Calculated properties

Experiment gives ZrTe3 (P21/m) a volume of 28.95 Å³/atom (293 K, diffraction). r²SCAN+rVV10 gives ZrTe3 (Cmcm) a cell volume per atom of 30.0 A^3/atom.

r2SCAN predicts that TiVCr (Amm2) has a cell volume per atom of 14.1 A^3/atom.

r2SCAN predicts that Li₃CeBi₂S₆ (C2/m) has a cell volume per atom of 22.0 A^3/atom.

r2SCAN predicts that Co₂Rh₂IrPt₂ (C2/m) has a cell volume per atom of 13.7 A^3/atom.

r2SCAN gives MnFe₃ (P4/mmm) a cell volume per atom of 12.1 A^3/atom.

r2SCAN gives VO₂F (P2₁2₁2₁) a cell volume per atom of 13.4 A^3/atom.

r2SCAN gives Rh₃Zn₅ (I4/mmm) a cell volume per atom of 13.4 A^3/atom.

r2SCAN gives V3Zn (Cmmm) a cell volume per atom of 13.4 A^3/atom.

r²SCAN+rVV10 gives TlAgI₃ (P2₁/m) a cell volume per atom of 35.6 A^3/atom.

r²SCAN+rVV10 predicts that Sc₃SBr₄Cl₃ (P3m1) has a cell volume per atom of 26.9 A^3/atom.

r2SCAN gives Hf2VRu5B2 (P4/mbm) a cell volume per atom of 13.1 A^3/atom.

r2SCAN gives Gd₂(CN₂)NCl (Cmmm) a cell volume per atom of 16.1 A^3/atom.

r2SCAN predicts that MgIrSi2 (Cmcm) has a cell volume per atom of 15.3 A^3/atom.

r2SCAN predicts that Mg₃Ag₂Ga₉ (Immm) has a cell volume per atom of 18.0 A^3/atom.

r2SCAN gives Au₂Zn₃ (Fdd2) a cell volume per atom of 15.4 A^3/atom.

Measurements on Pb4Cu(SO4)2(OH)6 (P-1) find a volume of 12.11 Å³/atom (diffraction). r²SCAN+U predicts that chenite (Pb₄Cu(SO₄)₂(OH)₆) has a cell volume per atom of 12.2 A^3/atom.